PbHgTe2 in R-3m, at 4 GPa | r²SCAN | change in volume -7.042 %
ScBN2 in R3m | PET-OMAD-S (machine-learned potential) | lowest optical phonon at the zone centre (negative if imaginary) -109.1 cm⁻¹
Hf4TiN5 in I4/mmm, -0.5% biaxial strain in the (001) plane | r²SCAN | lattice constant a 3.140 Å | lattice constant c 22.50 Å | density 12.45 g/cm³ | mean distance to the nearest neighbour 2.198 Å | shortest distance from N to its first shell of neighbours 2.145 Å | longest distance from N to its first shell of neighbours 2.298 Å
rock-salt AgCl | HSE06@PBE | calculated band gap 2.34 eV; vs lab value: band gap = 3.2 eV (indirect)
o-HfO2 in Pca2_1, +2% uniaxial strain along [100] | HSE06@PBE | calculated smallest direct gap 6.505 eV; vs lab value: unstrained HfO2 (monoclinic, P21/c): smallest direct gap = 5.61 eV (powder, 300 K, diffuse reflectance)
ZrTiC2 in P4/mmm | GGA-PBEsol | density of states within about 0.2 eV of the Fermi level 0.160 states/eV per atom | mean Fermi velocity 4.974 10⁵ m/s
Cu2FeSnS4 in Fmm2, +1.12% shear strain between [010] and [100] | GGA-PBEsol | largest spin moment on one atom 2.829 μB | energy relative to the unstrained cell 0.115 meV/atom | shear stress 0.170 GPa
LaSiGeNbO8 in I-4m2 | SevenNet-l3i5 (machine-learned potential) | formation energy -2.49 eV/atom
BiVC2 in P6_3mc, +2.4% biaxial strain in the (0001) plane | PBE+D3(BJ) (remark: without LO-TO splitting) | highest zone-center phonon frequency 705 cm-1
SnGeSi3 in R3m | DFT-LDA | volume 22.4 Å³/atom
WHfCSi in R3m | r²SCAN+rVV10 | mean Fermi velocity 3.815 10⁵ m/s
MoReS2Se2 in P3m1 | DFT-LDA (remark: doubtful: it includes the strain energy of another functional's geometry) | formation energy -0.59 eV/atom